First-principles data

AgLaO2 (space group #166) | SevenNet-0 (machine-learned potential) | stiffness matrix element C44: 10.34 GPa | Poisson's ratio (Hill): 0.380
Ti2W (space group P21/m), (010) surface, 4.5 Å film | EAM (force field) | surface energy per unit area: 1.68 J/m^2
Hf3GaN2 (space group #194), silicon atom occupying a gallium lattice site (SiGa), dopant: Si, 12.5% | HSE12 | density of states within about 0.4 eV of the Fermi energy: 0.224 states/eV per atom
HfTiCu (space group #107) | PBEsol | lowest ω_opt(Γ) (< 0 if imaginary): 139.5 cm-1
(100) Bf-TiB surface, film 4.9 angstroms in thickness | r2SCAN | work function Φ: 3.93 eV
La4PtCu3 (space group Pmm2) | PBEsol | transverse acoustic velocity vT in polycrystalline form: 1.279 km/s | elastic Debye temperature θD: 149.3 K
CaAg6In6 (space group #12), neutral interstitial carbon atom (C_{i}), 26-atom supercell | LDA | density of states within about 0.4 eV of the Fermi energy: 0.330 states/eV per atom
Li2BaSiSTeSe2 (space group Cm) | PET-OMat-S (machine-learned potential) | enthalpy of formation: -1.18 eV atom⁻¹
(10-10) K2AgNiBr6 surface (space group #148), film 6.3 angstroms in thickness | PBEsol | magnetization M: 0.22 μ_B/atom
ordered Ba0.5Sr1.5NiH4 (space group #38) | PBEsol (remark: doubtful) | directional harmonic mean hole mass ⟨1/mh*⟩⁻¹: 0.621 m_e
ordered Mg0.375Zn0.625O (space group #160), neutral zinc vacancy (VZn) (site 2 of 5), 48-atom supercell, referenced to the pure elements | MACE-MPA-0 (machine-learned potential) | defect formation enthalpy ΔHf: 4.62 eV
SnGe2N4 (space group I-42d), neutral Sn-on-Ge antisite, 28-atom cell, from the pure elements | r2SCAN | defect formation enthalpy ΔHf: 0.94 eV
Mo2N3 (space group Cm), (010) surface, 4.3 Å film | PBEsol+DMFT | maximum dynamically screened moment of a d shell in the paramagnetic state: 0.164 μB | instantaneous d-shell moment (maximum over sites): 1.720 μB | quasiparticle mass enhancement: 1.155
(11-20) VW3CN3 surface (space group #156), film 5.7 angstroms in thickness | PBEsol | work function Φ: 4.64 eV
1T-PtS2 (space group #164) | r2SCAN+D3(BJ) | Hill shear modulus: 36.49 GPa | VRH Young's modulus: 88.34 GPa | stiffness matrix element C11: 215.0 GPa | stiffness matrix element C12: 63.83 GPa | stiffness matrix element C13: 27.13 GPa | stiffness matrix element C33: 24.94 GPa
Cs2HfCl4Br2 (space group C2/m), (100) surface, 6.4 Å film | PBEsol | calculated energy gap: 3.68 eV
V2O5 (space group #43), nitrogen atom occupying an oxygen lattice site (N_{O}) (site 1 of 3), dopant: N, 10% | HSE06 | calculated max. energy gap near EF: 2.193 eV | calculated E_gap (HOMO-LUMO): 2.193 eV | total spin moment per cell: 1 μB | max. atomic spin moment ms: 0.658 μB [observed: undoped V2O5 (orthorhombic layered (Pmmn)): optical gap 2.3 eV (single crystal, 300 K, transmission EELS)]
Nb2W6Mo3 (space group #12) | vdW-DF3-opt1 | density of states within about 0.4 eV of the Fermi energy: 0.512 states/eV per atom
ordered WS0.5Se0.5Te (space group #156), arsenic atom occupying a sulfur lattice site (AsS), 1 of 4 replaced | LAK (remark: doubtful: it includes the strain energy of another functional's geometry) | ΔE_sub: 1.61 eV
Y3RhPd2Sn3 (space group #189) | HSE06 | calculated energy gap: 0.00 eV
(110) In2NAs surface (space group #26), film 16.9 angstroms in thickness | PBEsol | surface energy per unit area: 0.51 J/m^2
PdAu2Ag5 (space group Pbam), neutral Pd-on-Au antisite, 32-atom cell, from the pure elements | HSE06 (remark: doubtful: it includes the strain energy of another functional's geometry) | defect formation enthalpy ΔHf: -0.22 eV
V4MoMn5 (space group P4/mmm), (110) surface, 8.1 Å film | r2SCAN | surface energy per unit area: 3.32 J/m^2
(100) Fe3S surface (space group #82), film 8.9 angstroms in thickness | HSE06 | calculated energy gap: 0.00 eV
Ti3Ga, thin film exposing the (111) face, approx. thickness 9 Å, Zn instead of the outermost Ga | PBEsol | nearest-neighbor distance averaged over all atoms: 2.738 angstrom | separation of the outermost nuclei along the surface normal: 6.846 angstrom | distance from a substituted site to the nearest host atom in the film: 2.790 angstrom
(101) MgNb2Rh3 surface (space group #123), film 11.2 angstroms in thickness | PET-MAD-S 1.6 (machine-learned potential) | surface energy per unit area: 2.22 J/m^2
CaLa5Au6 (space group #71) | optB88-vdW (remark: doubtful: it includes the strain energy of another functional's geometry) | enthalpy of formation: -0.79 eV atom⁻¹
Pt3Cu2Al10 (space group #12), neutral antisite platinum on the aluminum sublattice (PtAl) (site 1 of 5), 45-atom supercell, referenced to the pure elements | HSE06 (remark: doubtful: it includes the strain energy of another functional's geometry) | defect formation enthalpy ΔHf: 0.99 eV
Co2Ni (space group I4/mmm), (100) surface, 6.1 Å film | PBEsol | work function Φ: 4.60 eV
Ti7Nb3Ga3Sb3 (space group P-62m), Pb substituting for Sb, 1 in 6 | HSE12 | density of states within about 0.4 eV of the Fermi energy: 0.505 states/eV per atom
(100) CaPd4In2 surface (space group #140), film 7.9 angstroms in thickness | r2SCAN (remark: doubtful) | density of states within about 0.2 eV of the Fermi energy: 0.442 states/eV per atom
(001) GdNbO4 surface (space group #88), film 5.5 angstroms in thickness | HSE06 | VBM depth below vacuum: 8.16 eV